Simulation summary

Calculations on Rb2Na3Br5 (space group C2/m) (uniaxial [001] strain of -0.5%) with DFT-PBEsol yield a theoretical Eg (direct) of 3.874 eV.
Calculations on Lu2TeS (space group P63/mmc) with SCAN+rVV10 yield an enthalpy of formation of -1.71 eV atom⁻¹.
Calculations on Hf4Al3 (space group P6/mmm) (+1.5% biaxial strain in the (0001) plane) with DFT-PBEsol yield a V/N of 19.1 Å³/atom.
Calculations on AgTeS2 (space group Pmn21) (P = 4 GPa) with r²SCAN+D3(BJ)-ATM yield a D(E) averaged from about 0.2 eV below to about 0.2 eV above EF of 0.229 states/eV per atom.
With DFT-r2SCAN, we obtain for Fe4CoAl2 (space group R-3m) (remark: doubtful: it includes the strain energy of another functional's geometry) an enthalpy of formation of -0.17 eV atom⁻¹.
With PBEsol+DMFT, we obtain for MnAu2Al (space group Pmmm) (using the MnAu2Ga cell parameters) a largest screened d-shell local moment in the paramagnetic phase of 3.596 μB and a highest instantaneous on-site magnetic moment of the d electrons of 3.716 μB.
Calculations on AuGa (space group P21/m) (using the AuAl cell parameters) with DFT-r2SCAN yield a θD from the mean sound velocity of 227.3 K.
With DFT-r2SCAN, we obtain for Sn3P4 (space group P-43m) a V/N of 25.3 Å³/atom.
With DFT-r2SCAN, we obtain for Mg2Cu2Ga3 (space group C2/m) a V/N of 16.0 Å³/atom.
With r²SCAN-L, we obtain for CS2 (space group P63/mmc) (P = 1.5 GPa) a D(E) averaged from about 0.2 eV below to about 0.2 eV above EF of 0.599 states/eV per atom.
With HSE12s, we obtain for Y3Sc3P2As3Sb (space group Cm) a D(E) averaged from about 0.4 eV below to about 0.4 eV above EF of 0.087 states/eV per atom.
With r²SCAN+D3(BJ), we obtain for Sb10Te3 (space group R-3m) (using the Bi10Te3 cell parameters) an average nearest-neighbour interatomic distance of 3.020 Å and an average distance from the Sb site to the atoms in its nearest-neighbour shell of 3.031 Å.
Calculations on In2ZrCl6 (space group R-3) with r²SCAN+rVV10 yield a density ρ of 3.616 g cm⁻³, an average nearest-neighbour interatomic distance of 2.635 Å, a lattice parameter a of 7.084 Å, a c-axis lattice parameter of 16.91 Å and an average distance from the Cl site to the atoms in its nearest-neighbour shell of 2.468 Å.
Calculations on Mn2CoAl (space group F-43m) (+1.5% biaxial strain in the (110) plane, other dimensions held) with DFT-r2SCAN yield a magnetic moment per atom of 2.00 μ_B/atom. When unstrained Mn2CoAl (inverse Heusler, F-43m) is measured, the saturation moment per atom is 0.5 μB.
With PET-OMAD-S (machine-learned potential), we obtain for W2MoSi5C8 (space group R3m) an incompressibility of 219 GPa.
With BEEF-vdW, we obtain for TaPt2SSe5 (space group P3m1) (remark: doubtful: it relaxed to a cell whose proportions differ from the given one's by over 8%) an enthalpy of formation of -0.46 eV atom⁻¹.
Calculations on Ti3Cu4 (space group I4/mmm) (+2.4% biaxial strain in the (001) plane) with EAM (force field) yield a strain-induced change in total energy of 3.573 meV/atom and a mean in-plane stress (negative in compression) of 1.713 GPa.
Calculations on Tl3SbF6 (space group R3) with MS-PBEl yield a theoretical VBM–CBM gap of 3.40 eV.
With MACE-MPA-0 (machine-learned potential), we obtain for Fe7Ni3 (space group C2/m) (uniaxial [001] strain of +1%) a strain-induced change in total energy of 0.391 meV/atom and a uniaxial tensile stress (negative in compression) of 1.032 GPa.
With MACE-MPA-0 (machine-learned potential), we obtain for CrRu5 (space group Cmmm) an incompressibility of 292 GPa.
With r²SCAN+D3(BJ), we obtain for Zr2TiS2Se4 (space group P3m1) an enthalpy of formation of -1.57 eV atom⁻¹.
Calculations on BaIn2O4 (space group P21/m) (+1.6% biaxial strain in the (100) plane, other dimensions held) with TPSSh yield a theoretical VBM–CBM gap of 3.10 eV. As measured, unstrained BaIn2O4 (monoclinic, P21/c) has a band gap of 2.8 eV (powder, diffuse reflectance).
With DFT-PBEsol, we obtain for MgLi2SiS4 (space group P1) a V/N of 20.6 Å³/atom.
Calculations on CuAsSe4 (space group I41md) with DFT-HSE06 (remark: doubtful: it includes the strain energy of another functional's geometry) yield a relative energy vs. the C2/m polymorph of 158.6 meV/atom.
With DFT-r2SCAN, we obtain for Hf3NbO8 (space group P-4m2) a lattice parameter a of 3.558 Å, a c-axis lattice parameter of 10.28 Å, a density ρ of 9.655 g cm⁻³, an average nearest-neighbour interatomic distance of 2.046 Å, a shortest Hf–X distance (X in the first shell) of 2.050 Å and a largest Hf–ligand distance in the first coordination shell of 2.050 Å.
With DFT-r2SCAN, we obtain for Nb3TiC2Ge2 (space group P3m1) a D(E) averaged from about 0.2 eV below to about 0.2 eV above EF of 0.465 states/eV per atom, an isotropic shear modulus μ (Hill approximation) of 90.29 GPa, an E_VRH of 234.2 GPa, a C11 of 266.0 GPa, a C12 of 143.6 GPa and a C13 of 155.6 GPa.
With HISS, we obtain for HfMnAu6 (space group C2/m) (uniaxial [010] strain of +2.4%) a V/N of 17.7 Å³/atom.
Calculations on HgTa2O6 (space group P42/mnm) with DFT-PBEsol (remark: doubtful) yield a theoretical Eg (direct) of 2.273 eV.
With DFT (LDA), we obtain for SbSO (space group I4/mmm) (P = 4 GPa) a D(E) averaged from about 0.2 eV below to about 0.2 eV above EF of 0.116 states/eV per atom.
With DFT-r2SCAN, we obtain for YUO4 (space group P4/mmm) (biaxially strained by +2.4% in the (001) plane) (remark: doubtful) a D(E) averaged from about 0.2 eV below to about 0.2 eV above EF of 0.198 states/eV per atom and a spin polarization around the Fermi energy of 100 %.
With MACE-MPA-0+D3(BJ) (machine-learned potential), we obtain for Cs3TcO4 (space group I-42m) (remark: without LO-TO splitting) a highest-frequency Γ mode without LO–TO splitting of 721 cm-1.
With DFT-r2SCAN, we obtain for V2GeO6 (space group C2/m) (spins antiparallel between neighbouring (010) planes) a V/N of 10.2 Å³/atom.